## In2GaP3 in P3m1, Ge substituting for In (site 2 of 2), 1 in 8
DFT (r2SCAN) results
lattice constant a: 4.064 Å
lattice constant c: 9.923 Å
mean distance from the doped site to its 4 nearest neighbours: 2.406 Å
change in volume per atom: -0.982 %

## FePtNi6 in Fm-3m
DFT (r2SCAN) results
lattice constant a: 7.150 Å

## B$_3$P$_2$As in Imm2, orthorhombic, Te atom occupying an As lattice site ($\mathrm{Te_{As}}$), 1 in every 5 substituted
DFT (r2SCAN) results
lattice constant a: 3.276 Å
lattice constant b: 9.887 Å
lattice constant c: 4.642 Å
mean distance from the doped site to its 4 nearest neighbours: 2.219 Å
change in volume per atom: 1.985 %

## beta-Si$_3$N$_4$, Al atom occupying a Si lattice site ($\mathrm{Al_{Si}}$), 1 in every 12 substituted
DFT (PBEsol) results
lattice constant a: 7.672 Å
lattice constant c: 2.923 Å
mean distance from the doped site to its 4 nearest neighbours: 1.833 Å
change in volume per atom: 1.613 %

## Ge$_2$Sc$_2$SeTe$_4$ in Cm, monoclinic, Zn atom occupying a Sc lattice site ($\mathrm{Zn_{Sc}}$) (next to 2 Se and 4 Te), 1 in every 8 substituted
DFT (r2SCAN) results
lattice constant a: 13.34 Å
lattice constant b: 5.821 Å
lattice constant c: 9.319 Å
mean distance from the doped site to its 6 nearest neighbours: 2.965 Å
change in volume per atom: 0.318 %

## ZrSnS$_4$ in C2/m, monoclinic
rev-vdW-DF2 results
lattice constant a: 13.16 Å
lattice constant b: 3.664 Å
lattice constant c: 6.441 Å
density: 4.087 g/cm³
mean distance to the nearest neighbour: 2.570 Å
β of the conventional cell: 117.8 °

## Bi$_2$Sb$_4$Se$_2$Te$_7$, isolated sheet
DFT (PBE) results
lattice constant a: 4.295 Å
lattice constant b: 22.34 Å
mean distance to the nearest neighbour: 2.995 Å
height between the outermost atoms: 7.499 Å
mean distance from Sb to its 6 nearest neighbours: 3.068 Å

## In2GaAs3 in P3m1, Pb substituting for Ga (site 1 of 2), 1 in 6
DFT (PBE) results
lattice constant a: 4.302 Å
lattice constant c: 21.11 Å
mean distance from the doped site to its 4 nearest neighbours: 2.823 Å
change in volume per atom: 2.096 %

## natrite (Na$_2$CO$_3$)
DFT (PBEsol) results
lattice constant a: 8.851 Å
lattice constant b: 5.292 Å
lattice constant c: 6.014 Å
density: 2.564 g/cm³
mean distance to the nearest neighbour: 1.673 Å
β of the conventional cell: 102.9 °
observed: a = 8.92, b = 5.245, c = 6.05 Å (single crystal, 295 K, single-crystal X-ray diffraction, on the paper's own axes), density 2.533 g/cm³ (monoclinic, 293 K)

## CdPbSeTe in R3m, rhombohedral, Al atom occupying a Cd lattice site ($\mathrm{Al_{Cd}}$), 14.3% Al doping
DFT (PBE) results
lattice constant a: 4.372 Å
lattice constant c: 21.06 Å
mean distance from the doped site to its 6 nearest neighbours: 2.769 Å
change in volume per atom: -0.705 %

## LaBi$_2$FeO$_6$ in R3, rhombohedral, Sn atom occupying a Bi lattice site ($\mathrm{Sn_{Bi}}$) (6-fold site), 1 in every 8 substituted
DFT (PBEsol) results
lattice constant a: 5.836 Å
lattice constant c: 14.81 Å
mean distance from the doped site to its 6 nearest neighbours: 2.113 Å
change in volume per atom: -0.867 %

## gamma TiAl, In atom occupying an Al lattice site ($\mathrm{In_{Al}}$), 1 in every 16 substituted
DFT (PBEsol) results
lattice constant a: 2.802 Å
lattice constant c: 4.059 Å
mean distance from the doped site to its 12 nearest neighbours: 2.881 Å
change in volume per atom: 1.018 %

## Al$_2$PAs in R3m, rhombohedral, In atom occupying an Al lattice site ($\mathrm{In_{Al}}$) (next to 1 As and 3 P), 1 in every 14 substituted
DFT (r2SCAN) results
lattice constant a: 3.961 Å
lattice constant c: 19.40 Å
mean distance from the doped site to its 4 nearest neighbours: 2.566 Å
change in volume per atom: 1.545 %

## Mg$_3$GaAlO$_6$ in R3m, rhombohedral, N atom occupying an O lattice site ($\mathrm{N_{O}}$) (site 4 of 6), 1 in every 24 substituted
DFT (PBE) results
lattice constant a: 3.215 Å
lattice constant c: 41.35 Å
mean distance from the doped site to its 3 nearest neighbours: 1.858 Å
change in volume per atom: 0.425 %

## Ga$_2$Al$_2$AsSb$_3$ in Pm, monoclinic
DFT (PBEsol) results
lattice constant a: 6.985 Å
lattice constant b: 4.247 Å
lattice constant c: 7.344 Å
density: 4.829 g/cm³
mean distance to the nearest neighbour: 2.556 Å
β of the conventional cell: 90.04 °

## zinc-blende SiGe in F$\bar{4}$3m, cubic, Al atom occupying a Si lattice site ($\mathrm{Al_{Si}}$), 1 in every 16 substituted
DFT (r2SCAN) results
lattice constant a: 5.555 Å
mean distance from the doped site to its 4 nearest neighbours: 2.448 Å
change in volume per atom: 0.586 %